DFT results

According to DFT-HSE06, WAlO4 (space group Cmmm) (+3.6% biaxial strain in the (010) plane) has a calculated bandgap energy of 0.00 eV.
At the optB86b-vdW level, Ag3AuSe2 (space group R32) shows a calculated bandgap energy of 0.00 eV. In the lab, Ag3AuSe2 (I4132) shows a band gap of 0.9 eV (powder, diffuse reflectance).
At the AM05 level, ScHfV$_2$P$_2$ (space group I4mm) (remark: doubtful: it includes the strain energy of another functional's geometry) shows a ΔE$_f$ of -1.15 eV per atom.
At the DFT-PBEsol level, ZnIn$_2$SiN$_4$ (space group I$\bar{4}$2m) (remark: doubtful) shows an ε(0) of 12.1.
At the MACE-MPA-0 (machine-learned potential) level, MnTiF$_6$ (manganese fluorotitanate) (space group Fm$\bar{3}$m) shows a cell volume per atom of 16.3 Å³/atom.
At the r2SCAN+SOC level, Hf$_3$ScTi$_4$As$_4$ (space group I4mm) shows a ΔE$_f$ of -1.04 eV per atom.
According to SCAN+rVV10, VMnCd (space group I4mm) has a ΔE$_f$ of 0.21 eV per atom.
At the DFT-HSE06 level, Rb$_2$NbMnF$_6$ (space group Fm$\bar{3}$m) (remark: without LO-TO splitting) shows a highest phonon wavenumber at q = 0 (without LO–TO splitting) of 503 cm-1.
At the DFT-PBEsol level, Sc$_3$Pd$_2$Cu (space group P4/mmm) shows a cell volume per atom of 17.1 Å³/atom.
According to DFT-PBEsol, SrZn2GeP (space group I4mm) has a ρλ figure of merit for basal-plane transport of 18.69 10⁻¹⁶ Ω m², a bulk resistivity × MFP, c direction of 88.62 10⁻¹⁶ Ω m², a Hill-averaged Poisson ratio of 0.323, a longitudinal wave velocity of the polycrystalline aggregate of 4.081 km s⁻¹, a speed of sound (shear waves, polycrystal) of 2.088 km s⁻¹ and a Debye temperature Θ$_D$ from the average sound velocity of 255.9 K.
According to DFT-PBEsol, Na$_3$TaSe$_2$Po$_2$ (space group Fmm2) has a B$_0$ of 19 GPa.
At the DFT-PBEsol level, B19 MoIr ((001) biaxial strain, ε$_∥$ = +2%, ε$_⊥$ = 0) shows a density of states N(E) averaged over approximately E$_F$ ± 0.2 eV of 0.692 states/eV per atom, an average Fermi velocity of 5.576 10⁵ m/s, an E$_{strain}$ of 28.80 meV/atom and an average in-plane stress (tensile positive) of 14.93 GPa.
At the DFT-PBEsol level, Ti4Pd (space group I4/mmm) shows a lowest zone-centre optic mode frequency (negative when imaginary) of 126.9 cm-1.
At the vdW-DF level, Ba$_2$ZrMnO$_6$ (space group Fm$\bar{3}$m) (remark: not the ground state) shows a calculated bandgap energy of 1.42 eV.
At the BEEF-vdW level, Sb$_2$S$_3$ (diantimony trisulfide) (space group P2$_1$/c) shows a calculated minimum direct band gap of 2.010 eV. When Sb2S3 (Pnma) is measured, the smallest direct gap is 1.72 eV (single crystal, optical absorption).
According to HISS, Al$_4$AsTe$_3$ (space group I4/mmm) has a density of states N(E) averaged over approximately E$_F$ ± 0.2 eV of 0.287 states/eV per atom.